When a (110) thin film of boron phosphide (BP) (with a thickness of about 10 Å) is calculated with r2SCAN meta-GGA, the calculated direct gap Eg,dir is 1.798 eV.

We ran DFT (PBEsol) on a neutral N vacancy (next to 2 Nb and 4 Ti) in Nb2Ti2CN3 (Cmmm) (32-atom cell) and found that its avg. 1NN radial relaxation around the defect (+ outward, − inward) is 0.053 Å and its maximum displacement of a host atom from its unrelaxed position is 0.069 Å.

We ran CHGNet 0.3.0 (machine-learned potential) on orthorhombic LaPtSi3 (Fmm2) and found that its cell volume per atom is 18.5 Å³ per atom.

When monoclinic zinc metastannate (ZnSnO3) (C2/m) is calculated with optB88-vdW, the calculated direct gap Eg,dir is 0.668 eV. In the lab, ZnSnO3 (R-3) shows a band gap of 3.7 eV (powder, optical absorption).

When the (10-10) facet of hexagonal ZrSiC2 (P6_3mc) (film 8.5 angstroms in thickness) is calculated with DFT (PBEsol), the surface energy per unit area is 1.30 J/m².

When the (10-10) facet of trigonal Zr2TaC3 (P-3m1) (film 11.2 angstroms in thickness) is calculated with r2SCAN meta-GGA, the workfunction is 3.57 eV.

We ran DFT (PBE) on the (11-20) facet of trigonal AlGaN2 (P3m1) (film 4.8 angstroms in thickness) and found that its EA is 3.92 eV.

When the (110) facet of monoclinic Mo6C5 (C2/m) (film 4.4 angstroms in thickness) is calculated with DFT-LDA, the density of states within about 0.2 eV of the Fermi energy is 0.811 states/eV per atom.

When the (100) surface of MnP-type NiSi (Pnma) (7.6 Å film) is calculated with DFT (PBEsol), the surface energy per unit area is 2.42 J/m².

When HfZrTiGeO8 (P2) is calculated with SevenNet-0 (machine-learned potential), the B0 is 171 GPa.

When the (100) surface of beta-Ga2O3 (C2/m) (18.2 Å film) is calculated with PBE+D4 (remark: doubtful: it includes the strain energy of another functional's geometry), the surface energy per unit area is 0.87 J/m².

When monoclinic InAl2N3 (Cm) is calculated with DFT (PBE), the cell volume per atom is 12.2 Å³ per atom.